First-principles data

Compound & Symmetry & Case & Functional & Computed band gap [eV] & observed \\
\hline
Pb$_2$ScBiO$_6$ & P4/mmm & at 6 GPa & PBE0 & 1.8 & - \\
Ba$_2$ZnAsBi & Ima2 & +2.4% [100] uniaxial strain & revPBE & 0.3 & - \\
Sc2TaNbO8 & C2 & - & PBE & 3.3 & - \\
HfSi$_2$O$_6$ & C222 & at 12 GPa & PBE & 4.7 & - \\
Ta$_5$NbN$_6$ & Imm2 & +1.6% biaxial (001) strain at constant perpendicular cell length & PBE & 0.0 & - \\
NaCuO & I4/mmm & - & LDA+U & 1.7 & - \\
TiPBr & P-6m2 & +1.5% biaxial strain in the (0001) plane & rVV10 & 0.0 & - \\
IrPd2Ni5Si8 & Pm & -0.75% uniaxial strain along [100] & PBE & 0.0 & - \\
NaAgF$_2$ & P4/mmm & - & HSE06@PBE & 2.2 & - \\
TaNb$_2$AsO$_{10}$ & Pm & - & HSE06 & 3.2 & - \\
BaSrTiHfO6 & I-4 & +2% biaxial strain in the (110) plane & GW (G₀W₀@PBEsol) & 4.2 & - \\
Li2PdO2 & Immm & +2% biaxial strain in the (100) plane & B3LYP+D3(BJ) & 3.4 & - \\
rock-salt ScN & Fm-3m & +1% biaxial strain in the (111) plane & PBE & 0.0 & unstrained ScN (Fm-3m): band gap 0.9 eV \\
HfZrSnSiO8 & Pmmm & +6.75% shear strain between [010] and [100] & r2SCAN & 2.2 & - \\
ZrTa3Nb4N8 & P3m1 & +0.5% biaxial strain in the (0001) plane & rev-vdW-DF2 & 0.0 & - \\
SnWO$_5$ & Amm2 & - & LAK & 0.5 & - \\
TaNbN$_2$ & P$\bar{6}$ & +1.5% shear deformation between [11$\bar{2}$0] and [1$\bar{1}$00] & PBEsol & 0.0 & - \\
CdHgSnS$_4$ & I$\bar{4}$ & - & PBE0 & 2.6 & - \\
Pb$_2$MnHgO$_4$ & P4/mmm & at 2.5 GPa & PBE & 0.3 & - \\
NaLaHfZrO$_6$ & I$\bar{4}$ & - & PBE & 3.8 & - \\
Pt8Ge3Si & P-6m2 & - & PBEsol & 0.0 & - \\
WMoSe4 & P-6m2 & - & HSE06@PBE & 1.3 & Mo0.5W0.5Se2 (monolayer, P63/mmc): optical gap 1.65 eV (monolayer, 12 K, photoluminescence) \\
SnSi$_2$C$_3$ & Cm & (001) biaxial strain, ε = +1.5% & WC & 0.9 & - \\
YTe$_2$I$_2$ & - & sheet & r2SCAN & 1.3 & - \\